AsCdK4P [R3m, No. 160]; PET-OMat-S (machine-learned potential); volume: 38.2 Å3/atom
PdSbSr [P6_3/mmc, No. 194]; DFT-PBEsol; volume: 26.4 Å3/atom
FePt2Ni4 [C2/m]; DFT-PBEsol; average distance from the Fe site to its 12 nearest neighbors: 2.623 Å
ordered Sn0.5Ge3.5C [I-4m2, No. 119], +0.75% [100] uniaxial strain; DFT-r2SCAN; volume: 19.2 Å3/atom
CsCl-type AlIr; MS2 (remark: doubtful); mean Fermi velocity ⟨vF⟩: 4.356 10⁵ m/s
HgMg2SeTe3Zn [Pm, No. 6]; mBEEF (remark: doubtful: it includes the strain energy of another functional's geometry); total energy with respect to the Pmm2-ordered phase: -24.83 meV per atom
chalcopyrite InLiSe2; DFT-PBEsol; directionally averaged hole effective mass (harmonic mean): 0.445 m0
B2 PtTi; DFT-r2SCAN; E_f: -0.84 eV/atom
La3Ni2S6 [I4/mmm, No. 139]; DFT-HSE06; density of states within about 0.4 eV of the Fermi energy: 0.167 states/eV per atom
BaPbScTiO6 [F-43m]; DFT-HSE06; lowest q = 0 optical phonon frequency ν_opt (minus sign if imaginary): -574.4 cm^-1
MoTi2V3 [R-3m, No. 166]; HSEsol; bulk modulus K: 193 GPa
Fe2MgMnN [P4/mmm, No. 123], (001) in-plane biaxial strain of -1%; SOGGA; strain-induced change in total energy: 2.648 meV per atom; average in-plane stress (tensile positive): -3.919 GPa
Lu2GeSe [R-3m]; DFT-r2SCAN; density of states within about 0.2 eV of the Fermi energy: 0.135 states/eV per atom; Hill-averaged shear modulus GH: 50.93 GPa; modulus of elasticity (Hill average): 123.8 GPa; elastic stiffness c11: 134.8 GPa; elastic stiffness c12: 39.11 GPa; elastic stiffness c13: 42.99 GPa
CsI2KO12Ti2 [C2, No. 5], (001) in-plane biaxial strain of +2.4%; DFT-PBEsol; volume: 16.8 Å3/atom
Al3La2Pt4Si [P-4m2, No. 115]; DFT-HSE06; theoretical band gap: 0.00 eV
Bi2Hf2NiRu [I-42d, No. 122]; DFT-r2SCAN; effective mass of electrons: 0.58 m0
V3As2 [P4/m]; CHGNet 0.3.0 (machine-learned potential); volume: 14.7 Å3/atom; vs lab value: volume 14.78 Å³/atom (diffraction)
BaCe4Y4 [I4/mmm, No. 139]; DFT-PBEsol; bulk modulus K: 34 GPa
ordered Hg0.5Zn0.5Te [Pm, No. 6]; DFT-HSE06; theoretical Eg (direct): 0.922 eV
Cd2HgSSe2 [Cmc2_1, No. 36]; SevenNet-l3i5 (machine-learned potential); Hill-averaged shear modulus GH: 13.71 GPa; modulus of elasticity (Hill average): 37.55 GPa; VRH Poisson's ratio: 0.369; longitudinal wave velocity of the polycrystalline aggregate: 3.353 km s⁻¹; transverse sound velocity vt of the polycrystalline aggregate: 1.527 km s⁻¹; Debye temperature ΘD from the average sound velocity: 166.9 K
Al3CuPtRh [Pmm2, No. 25], in the NiPtCuAl3 lattice; DFT-r2SCAN; mean nearest-neighbor separation: 2.460 Å; average distance from the Rh site to its 10 nearest neighbors: 2.748 Å
AgClSrTe [P4/nmm, No. 129]; PBEsol+D3(BJ) (remark: doubtful: the result may have an error that comes from the set-up or the analysis); effective mass of electrons: 0.27 m0
Hg3Sb4Sc2 [P-43m, No. 215], +3.6% [110] uniaxial strain; DFT-r2SCAN; mass per unit volume: 6.762 g/cm³; mean nearest-neighbor separation: 2.856 Å; min. Sc–1NN distance: 2.852 Å; maximum distance from Sc to its first-shell neighbors: 2.879 Å; strain averaged over the two transverse directions: -1.387 %
AlGaGe2Mn2 [Imma, No. 74], FM spin arrangement; AM05; density of states within about 0.4 eV of the Fermi energy: 0.594 states/eV per atom; DOS spin polarization near EF: -42.08 %; highest spin magnetic moment among all atomic sites: 1.674 Bohr magnetons
CaKO6Ta2 [Fm-3m, No. 225], in the KBaTa2O6 lattice; DFT-PBEsol; density of states within about 0.2 eV of the Fermi energy: 0.168 states/eV per atom; Hill-averaged shear modulus GH: 96.62 GPa; modulus of elasticity (Hill average): 244.9 GPa; elastic stiffness c11: 378.5 GPa; elastic stiffness c12: 74.18 GPa; elastic stiffness c44: 70.69 GPa
Co3Fe2Ga [Cmmm, No. 65]; PET-OMat-S (machine-learned potential); E_f: -0.14 eV/atom
SeSn2Te3Zn2 [P3m1, No. 156]; rev-vdW-DF2; volume: 35.3 Å3/atom
Al2Ni3PdTa2 [P3m1, No. 156]; PET-OMat-S (machine-learned potential); E_f: -0.47 eV/atom
BaO5Ti2 [Pnma, No. 62], +0.8% [010] uniaxial strain; DFT-HSE06; theoretical Eg (direct): 4.650 eV
NbS5TeW2 [Cm, No. 8]; r2SCAN+D3(BJ); unit-cell parameter a: 12.73 Å; unit-cell edge length b: 3.296 Å; cell length c: 9.969 Å; mass per unit volume: 7.006 g/cm³; mean nearest-neighbor separation: 2.444 Å; angle between the a and c axes of the conventional cell: 122.0 degrees
As3PSi4Ti2V2 [I4mm, No. 107]; PET-OMat-S (machine-learned potential) (remark: without LO-TO splitting); highest-frequency Γ mode without LO–TO splitting: 475 cm^-1
C7PbSi4 [Amm2, No. 38]; r2SCAN+rVV10; mass per unit volume: 3.822 g/cm³; mean nearest-neighbor separation: 1.675 Å; unit-cell parameter a: 5.745 Å; unit-cell edge length b: 2.643 Å; cell length c: 23.10 Å; average distance from the Pb site to its 3 nearest neighbors: 2.511 Å